DFT results

CrTiOCl7 (Fmm2, no. 42) by DFT-PBE -> site magnetic moment (max.) 1.63 μ_B, saturation magnetisation μ_0M_s 0.03 T, ferromagnetic stabilization energy relative to the lowest competing magnetic order 0.0 meV per magnetic atom
Mn2Ag (I4/mmm, no. 139) by DFT-r2SCAN -> site magnetic moment (max.) 3.98 μ_B, saturation magnetisation μ_0M_s 0.00 T, abs((N_↑ − N_↓)/(N_↑ + N_↓)) at E_F 0.0 %, ferromagnetic stabilization energy relative to the lowest competing magnetic order -269 meV per magnetic atom
GdMgAu5 (I-4m2, no. 119) by DFT-r2SCAN -> site magnetic moment (max.) 7.10 μ_B, saturation magnetisation μ_0M_s 0.63 T, abs((N_↑ − N_↓)/(N_↑ + N_↓)) at E_F 7 %, ferromagnetic stabilization energy relative to the lowest competing magnetic order 7 meV per magnetic atom
Cu2V3Cl8 (R-3m, no. 166) by r²SCAN+rVV10 -> site magnetic moment (max.) 2.44 μ_B, saturation magnetisation μ_0M_s 0.00 T, ferromagnetic stabilization energy relative to the lowest competing magnetic order -27 meV per magnetic atom
Li5Fe4O9 (C2/m, no. 12) by r²SCAN+U -> site magnetic moment (max.) 3.97 μ_B, saturation magnetisation μ_0M_s 0.00 T, abs((N_↑ − N_↓)/(N_↑ + N_↓)) at E_F 0.0 %, ferromagnetic stabilization energy relative to the lowest competing magnetic order -38 meV per magnetic atom
PrIr2O6 (P-31m, no. 162) by DFT-PBE (remark: 4f moments left out) -> site magnetic moment (max.) 0.61 μ_B, saturation magnetisation μ_0M_s 0.00 T, ferromagnetic stabilization energy relative to the lowest competing magnetic order -17 meV per magnetic atom
GdCoF6 (R-3) by DFT-r2SCAN -> site magnetic moment (max.) 6.85 μ_B, saturation magnetisation μ_0M_s 0.75 T, ferromagnetic stabilization energy relative to the lowest competing magnetic order 2 meV per magnetic atom
gamma′-Ni3Ga by DFT-r2SCAN -> site magnetic moment (max.) 0.38 μ_B, saturation magnetisation μ_0M_s 0.25 T, abs((N_↑ − N_↓)/(N_↑ + N_↓)) at E_F 59 %, ferromagnetic stabilization energy relative to the lowest competing magnetic order 29 meV per magnetic atom; vs expt.: Ni3Ga (Pm-3m): saturation moment per atom = 0.122 μB (doped with 1 at.% Fe; printed per Fe atom, magnetization)
Mn(NH3)Se (P21/m, no. 11) by r²SCAN+rVV10 -> site magnetic moment (max.) 3.91 μ_B, saturation magnetisation μ_0M_s 0.00 T, ferromagnetic stabilization energy relative to the lowest competing magnetic order -191 meV per magnetic atom
Mn3Co4Sn (P4/mmm, no. 123) by DFT-PBE -> site magnetic moment (max.) 3.15 μ_B, saturation magnetisation μ_0M_s 1.52 T, abs((N_↑ − N_↓)/(N_↑ + N_↓)) at E_F 97 %, ferromagnetic stabilization energy relative to the lowest competing magnetic order 96 meV per magnetic atom
V5O4(PO4)2 (P-1) by DFT-r2SCAN -> site magnetic moment (max.) 1.73 μ_B, saturation magnetisation μ_0M_s 0.00 T, ferromagnetic stabilization energy relative to the lowest competing magnetic order -85 meV per magnetic atom
La2Ru2Cl (P-6m2) by r²SCAN+rVV10 (remark: the magnetic order is undecided) -> site magnetic moment (max.) 0.64 μ_B, saturation magnetisation μ_0M_s 0.12 T, abs((N_↑ − N_↓)/(N_↑ + N_↓)) at E_F 3 %, ferromagnetic stabilization energy relative to the lowest competing magnetic order 1 meV per magnetic atom
CrMoCl6 (P-31m, no. 162) by r²SCAN+U+rVV10 -> site magnetic moment (max.) 2.69 μ_B, saturation magnetisation μ_0M_s 0.00 T, ferromagnetic stabilization energy relative to the lowest competing magnetic order -81 meV per magnetic atom
ZnMn2Se4 (Fd-3m, no. 227) by DFT-r2SCAN -> site magnetic moment (max.) 3.97 μ_B, saturation magnetisation μ_0M_s 0.62 T, abs((N_↑ − N_↓)/(N_↑ + N_↓)) at E_F 100 %, ferromagnetic stabilization energy relative to the lowest competing magnetic order 60 meV per magnetic atom
LiFeF4 (P-1, no. 2) by DFT-r2SCAN -> site magnetic moment (max.) 3.98 μ_B, saturation magnetisation μ_0M_s 0.29 T, ferromagnetic stabilization energy relative to the lowest competing magnetic order -101 meV per magnetic atom
YbIr4B (P6/mmm, no. 191) by DFT-r2SCAN -> site magnetic moment (max.) 0.52 μ_B, saturation magnetisation μ_0M_s 0.00 T, abs((N_↑ − N_↓)/(N_↑ + N_↓)) at E_F 0.0 %, ferromagnetic stabilization energy relative to the lowest competing magnetic order -29 meV per magnetic atom
O'3-NaNiO2 (C2/m, no. 12) by r²SCAN+rVV10 (remark: the magnetic order is undecided) -> site magnetic moment (max.) 0.83 μ_B, saturation magnetisation μ_0M_s 0.30 T, ferromagnetic stabilization energy relative to the lowest competing magnetic order 0.0 meV per magnetic atom; vs expt.: ordered moment = 1 μB (monoclinic Jahn-Teller distorted layered structure, powder, for Ni, neutron diffraction)
FeV2Se4 (I41md) by r²SCAN+rVV10 -> site magnetic moment (max.) 3.49 μ_B, saturation magnetisation μ_0M_s 0.00 T
Ba3Ir7Zn4In4 (Cmmm, no. 65) by DFT-r2SCAN -> site magnetic moment (max.) 0.35 μ_B, saturation magnetisation μ_0M_s 0.02 T, abs((N_↑ − N_↓)/(N_↑ + N_↓)) at E_F 15 %, ferromagnetic stabilization energy relative to the lowest competing magnetic order 2 meV per magnetic atom
Cs4Pu3O11 (C2/m, no. 12) by DFT-r2SCAN -> site magnetic moment (max.) 1.80 μ_B
Mn3Fe5As4 (P4mm, no. 99) by DFT-r2SCAN (remark: the magnetic order is undecided) -> site magnetic moment (max.) 3.83 μ_B, saturation magnetisation μ_0M_s 0.00 T, abs((N_↑ − N_↓)/(N_↑ + N_↓)) at E_F 0.0 %, ferromagnetic stabilization energy relative to the lowest competing magnetic order -81 meV per magnetic atom
CaLaNi10H (Cmmm, no. 65) by DFT-r2SCAN -> site magnetic moment (max.) 0.57 μ_B, saturation magnetisation μ_0M_s 0.28 T, abs((N_↑ − N_↓)/(N_↑ + N_↓)) at E_F 55 %, ferromagnetic stabilization energy relative to the lowest competing magnetic order 5 meV per magnetic atom
Ba2FeSbO6 (Fm-3m) by DFT-HSE06 -> site magnetic moment (max.) 4.06 μ_B, saturation magnetisation μ_0M_s 0.00 T, ferromagnetic stabilization energy relative to the lowest competing magnetic order -39 meV per magnetic atom
KBa2OsO6 (P21/c) by DFT-r2SCAN (remark: the magnetic order is undecided) -> site magnetic moment (max.) 0.42 μ_B, saturation magnetisation μ_0M_s 0.07 T, abs((N_↑ − N_↓)/(N_↑ + N_↓)) at E_F 100 %, ferromagnetic stabilization energy relative to the lowest competing magnetic order 2 meV per magnetic atom
VRe3Ru2 (P-62m, no. 189) by DFT-r2SCAN -> site magnetic moment (max.) 0.77 μ_B, saturation magnetisation μ_0M_s 0.15 T, abs((N_↑ − N_↓)/(N_↑ + N_↓)) at E_F 12 %, ferromagnetic stabilization energy relative to the lowest competing magnetic order 4.1 meV per magnetic atom
Cs4Bi2MnCl12 (R-3m) by r²SCAN+rVV10 -> site magnetic moment (max.) 4.38 μ_B, saturation magnetisation μ_0M_s 0.00 T, ferromagnetic stabilization energy relative to the lowest competing magnetic order -1 meV per magnetic atom
Zn3FeInO6 (R3m, no. 160) by r²SCAN+U -> site magnetic moment (max.) 3.78 μ_B, saturation magnetisation μ_0M_s 0.00 T, ferromagnetic stabilization energy relative to the lowest competing magnetic order -223 meV per magnetic atom
Ba2NiCoO6 (P-3m1, no. 164) by DFT-r2SCAN -> site magnetic moment (max.) 0.77 μ_B, saturation magnetisation μ_0M_s 0.00 T
NpFe4Al8 (I4/mmm, no. 139) by DFT-r2SCAN -> site magnetic moment (max.) 3.45 μ_B, saturation magnetisation μ_0M_s 0.22 T, abs((N_↑ − N_↓)/(N_↑ + N_↓)) at E_F 1 %, ferromagnetic stabilization energy relative to the lowest competing magnetic order -25 meV per magnetic atom
GdPd2Pb (Fm-3m, no. 225) by DFT-r2SCAN -> site magnetic moment (max.) 7.07 μ_B, saturation magnetisation μ_0M_s 0.00 T, abs((N_↑ − N_↓)/(N_↑ + N_↓)) at E_F 0.0 %, ferromagnetic stabilization energy relative to the lowest competing magnetic order -3.4 meV per magnetic atom
NiVO3 (I4mm) by DFT-r2SCAN -> site magnetic moment (max.) 1.55 μ_B, saturation magnetisation μ_0M_s 0.00 T
CaEuSc2O5 (Cmcm, no. 63) by DFT-r2SCAN -> site magnetic moment (max.) 6.61 μ_B, saturation magnetisation μ_0M_s 0.00 T, abs((N_↑ − N_↓)/(N_↑ + N_↓)) at E_F 0.0 %, ferromagnetic stabilization energy relative to the lowest competing magnetic order -1 meV per magnetic atom